C2H3KN4O4 (P21/c): calculated and measured properties

Volume: calculated: r2SCAN+rVV10 10.6 Å³/atom | experiment: 11.22 Å³/atom (296 K, diffraction)